Computed values

The neutral Hf_Ni defect (7-fold site) in rhombohedral HfNiSi (R-3m) (supercell size: 36 atoms, reference: pure elements) was studied in PET-OMat-S (machine-learned potential), where its ΔEf equals 5.65 eV. The (010) surface of Hg5SeTe4 (Cm) (9.1 Å film) was studied in DFT-r2SCAN (remark: doubtful: the cells may differ in a second way, such as a distortion that only some of them made, so their differences needn't come from the stated change), where its E_surf equals 0.12 J m-2. Within DFT-r2SCAN, a (11-20)-oriented film of SrRh2Zn (around 11 Å in thickness, indices relative to the ordered structure's axes, outermost Rh exchanged for Ir) is found to have a density of electronic states g(E) within roughly 0.2 eV on either side of the Fermi level of 0.801 states/eV per atom. A 2D slab of monoclinic SnGeSb4Te8 (Pm) (2 monolayers) was studied in SCAN+rVV10 (remark: doubtful), where its vacuum work function equals 5.30 eV. Within DFT-PBEsol, trigonal CoAl5 (P3m1) is found to have a density of electronic states g(E) within roughly 0.4 eV on either side of the Fermi level of 0.494 states/eV per atom, a spin polarization around the Fermi energy of -10.60 % and a highest spin magnetic moment among all atomic sites of 0.520 μ_B. YLu5Ru4Ni2 (I4/mmm) was studied in vdW-DF2 (remark: doubtful: it includes the strain energy of another functional's geometry), where its alloy formation enthalpy from the P4/mmm parent compounds Y3Ru2Ni and Lu3Ru2Ni equals 2.680 meV atom⁻¹. rhombohedral potassium tantalum oxide (KTaO3) (R-3) was studied in MACE-MPA-0 (machine-learned potential), where its atomic volume equals 15.8 A^3/atom. Measurements on KTaO3 (Pm-3m) find a volume of 12.69 Å³/atom (298 K, diffraction). The Ag_Pt defect (next to 8 Cu and 4 Pt) in monoclinic Pt5PdCu6 (P2/m) (1 in every 10 substituted) was studied in DFT-HSE06 (remark: doubtful: it includes the strain energy of another functional's geometry), where its substitution energy equals 0.32 eV. monoclinic RbCdInI4Br2 (C2) was studied in DFT-HSE06, where its calculated electronic band gap equals 2.98 eV. The (001) surface of LaRhSi (P213) (12.7 Å film) was studied in DFT-HSE06, where its calculated electronic band gap equals 0.00 eV. Experimentally, bulk LaRhSi (cubic, P213) has a band gap of 0 eV (a metal, no gap). Within DFT-HSE06, vanadium substituting for W in hexagonal WMo2Se2Te4 (P-6m2) (1 in every 4 substituted) (remark: doubtful: it includes the strain energy of another functional's geometry) is found to have a substitution energy of -0.41 eV. Within DFT-HSE06, the neutral V_Se defect (site 1 of 2) in orthorhombic Pb4SSe3 (Imm2) (32-atom simulation cell) is found to have a calculated highest occupied to lowest unoccupied eigenvalue gap of 0.000 eV. Within mBEEF, hexagonal BaIr2In9 (P6/mmm) is found to have a density of electronic states g(E) within roughly 0.4 eV on either side of the Fermi level of 0.225 states/eV per atom. tetragonal ZrTa2Si2 (P4/mbm) was studied in r2SCAN+D3(BJ)-ATM+SOC, where its density of electronic states g(E) within roughly 0.2 eV on either side of the Fermi level equals 0.214 states/eV per atom. Within SevenNet-l3i5+D3(BJ) (machine-learned potential), In3GaSe3S (Pm) is found to have a lowest optical-branch frequency at the BZ center (negative for an imaginary mode) of 31.35 cm-1. hexagonal Zr3RhGa5(10-10) surface (P-62m) (5.7 Å thick layer) was studied in DFT-HSE06 (remark: doubtful: it includes the strain energy of another functional's geometry), where its E_surf equals 1.73 J m-2. Within r2SCAN+D3(BJ)-ATM, a sheet of Ca2HgBr6 (C2/m) (4 layers) is found to have an electron effective mass of 0.49 m0. The neutral V_Ag defect in tetragonal AuAgIn4 (P4/mmm) (24-atom simulation cell) was studied in DFT-r2SCAN, where its density of electronic states g(E) within roughly 0.4 eV on either side of the Fermi level equals 0.354 states/eV per atom. The neutral V_Te defect (site 2 of 3) in monoclinic Pb3Zn2S2Te3 (Cm) (supercell size: 30 atoms, reference: pure elements) was studied in mBEEF (remark: doubtful: it includes the strain energy of another functional's geometry), where its ΔEf equals 1.51 eV. orthorhombic IrGe(100) surface (Pnma) (8.3 Å thick layer) was studied in DFT-r2SCAN, where its density of electronic states g(E) within roughly 0.2 eV on either side of the Fermi level equals 0.627 states/eV per atom. The Os_Ru defect in tetragonal V2Ru (I4/mmm) (1 in every 9 substituted) was studied in DFT-PBEsol, where its density of electronic states g(E) within roughly 0.4 eV on either side of the Fermi level equals 0.791 states/eV per atom. The Bi_S defect in B3 beryllium sulphide (1 in every 27 substituted) was studied in DFT-r2SCAN, where its cell parameter a equals 4.905 Å, its average bond length at the dopant site (4 nearest neighbors) equals 2.390 Å and its volume change per atom equals 2.232 %. The neutral V_Sc defect in orthorhombic YSc2InN4 (Pmmm) (32-atom simulation cell) was studied in DFT-PBEsol (remark: doubtful: the moment doesn't fit the electron count, so bands are partly filled on this k-mesh), where its total spin moment per cell equals 1.758 μ_B and its highest spin magnetic moment among all atomic sites equals 0.129 μ_B. Within DFT-r2SCAN, orthorhombic Ta4CrMn (Amm2) is found to have an average bond length from Ta to its 8 closest atoms of 2.744 Å. The Sn_Al defect (site 2 of 5) in tetragonal RuPt2Ni2Al5 (P4mm) (20% Sn doping) was studied in DFT-HSE06, where its density of electronic states g(E) within roughly 0.4 eV on either side of the Fermi level equals 0.276 states/eV per atom. Within DFT-HSE06, cubic Ba2ZrGeO6 (Fm-3m) is found to have a calculated largest energy gap near the Fermi level of 5.596 eV and a calculated highest occupied to lowest unoccupied eigenvalue gap of 5.596 eV. Within HSE06+D3, a 2D slab of monoclinic LuInI6 (C2) (2 monolayers) is found to have a calculated Eg (direct) of 2.727 eV. Within DFT-HSE06, tetragonal RuIr8(110) surface (I4/mmm) (11.5 Å thick layer) (remark: doubtful: it includes the strain energy of another functional's geometry) is found to have an E_surf of 3.35 J m-2. Within DFT-PBEsol, the Ir_Ru defect in tetragonal Zr2RuZn (P4/mmm) (1 in every 8 substituted) is found to have a density of electronic states g(E) within roughly 0.4 eV on either side of the Fermi level of 0.616 states/eV per atom. tetragonal NaAlSe2 (I4/mcm) was studied in DFT-r2SCAN, where its heat of formation equals -1.21 eV atom⁻¹. cubic CrMnRuSb(110) surface (F-43m) (4.3 Å thick layer) was studied in DFT-HSE06, where its calculated electronic band gap equals 0.00 eV. tetragonal YSc2ZrSb2(100) surface (I4mm) (4.2 Å thick layer) was studied in DFT-PBEsol, where its E_surf equals 1.33 J m-2.